Task: estimate the PBEsol result for Ni3C in R-3c (+1% uniaxial strain along [11-20]).
Answer: lowest zone-center optical phonon frequency (negative if imaginary) 134.7 cm-1

Q: What does TASK give for AlNbO4 in Pnc2?
A: The calculated Eg is 3.98 eV.

Q: What does PBEsol give for Sc3LaO6 in R3 (remark: without LO-TO splitting)?
A: The highest Γ-point phonon frequency is 657 cm-1.

Q: What does PET-OMAD-S (machine-learned potential) give for YIn3Sc3N7 in R3m (remark: without LO-TO splitting)?
A: The highest Γ-point phonon frequency is 603 cm-1.

Q: What does PBEsol+DMFT give for AlRuTa in I4mm?
A: The highest long-lived on-site d-electron moment in the paramagnetic (PM) phase is 0.030 μ_B, the instantaneous d-shell moment (maximum over sites) is 1.462 μ_B and the quasiparticle mass renormalization is 1.065.

Task: estimate the r2SCAN result for HgCdMg2Te4 in P3m1 ((0001) biaxial strain, ε∥ = +2%, ε⊥ = 0).
Answer: strain energy 7.459 meV/atom and ⟨σ∥⟩ (tension positive) 1.654 GPa

Task: estimate the PBEsol+DMFT result for W2TiC3 in I4/mmm.
Answer: highest long-lived on-site d-electron moment in the paramagnetic (PM) phase 0.039 μ_B, instantaneous d-shell moment (maximum over sites) 1.529 μ_B and quasiparticle mass renormalization 1.028

Task: estimate the HSE12s result for CuCo2Ti2 in Immm (cell parameters taken from Ti2Co2Al).
Answer: calculated Eg 0.00 eV

Q: What does PBEsol give for Be4CdMgTe6 in P3m1?
A: The me* is 0.39 m₀.

Q: What does PET-OMAD-S+D3(BJ) (machine-learned potential) give for CuAlSe2 in Pm (at 0.5 GPa)?
A: The mean atomic volume is 18.8 Å3/atom.
In the lab, CuAlSe2 (I-42d) at ambient pressure shows a volume of 21.54 Å³/atom (diffraction).

Q: What does HSE06 give for SnBa5S6 in C2/m?
A: The average nearest-neighbor distance around Ba (CN = 6) is 3.179 Å.

Task: estimate the PET-OMat-S (machine-learned potential) result for NbTaP2 in Pmm2 ((010) in-plane biaxial strain of -0.75%).
Answer: strain energy 1.741 meV/atom and ⟨σ∥⟩ (tension positive) -2.316 GPa

Q: What does PET-OMAD-S (machine-learned potential) give for Al2ZnCa in R-3m?
A: The formation enthalpy is -0.16 eV atom⁻¹.

Task: estimate the LAK result for Al2Ga2B2Sb3P3 in C2 (remark: doubtful: it includes the strain energy of another functional's geometry).
Answer: ΔH_mix relative to GaAlBP3 (Imm2) and GaAlBSb3 (Imm2) 70.36 meV/atom

Q: What does rMS-RPBEl give for Cu2BaP4 in I4/mmm?
A: The density of states within about 0.2 eV of the Fermi energy is 0.323 states/eV per atom.

Q: What does PBEsol give for RhCoBaGe2 in I-4m2?
A: The formation enthalpy is -0.57 eV atom⁻¹.

Q: What does PBEsol give for Mo2WTiSi8 in P4/mmm?
A: The mean atomic volume is 13.4 Å3/atom.

Q: What does HISS give for La4Y2SnSiC2 in I4/mmm?
A: The K0 is 76 GPa.

Q: What does r2SCAN+SOC give for CuNb2C in P63/mmc?
A: The mean atomic volume is 14.0 Å3/atom.

Task: estimate the HSE06 result for Al4Pt2MoTa in Pmmm.
Answer: formation enthalpy -0.57 eV atom⁻¹

Task: estimate the optB88-vdW result for WMoZn2S8 in P2.
Answer: ΔH_mix relative to ZnMoS4 (P2/c) and ZnWS4 (P2/c) -0.230 meV/atom

Q: What does PET-MAD-S 1.6 (machine-learned potential) give for KIF2 in P63/mmc ((10-10) in-plane biaxial strain of +1.5%)?
A: The strain energy is 1.229 meV/atom and the ⟨σ∥⟩ (tension positive) is 0.487 GPa.

Q: What does SevenNet-l3i5 (machine-learned potential) give for CsLiZnTe2 in P3m1?
A: The formation enthalpy is -0.85 eV atom⁻¹.

Q: What does PBEsol give for CsHF in C2/m (remark: without LO-TO splitting)?
A: The highest Γ-point phonon frequency is 4004 cm-1.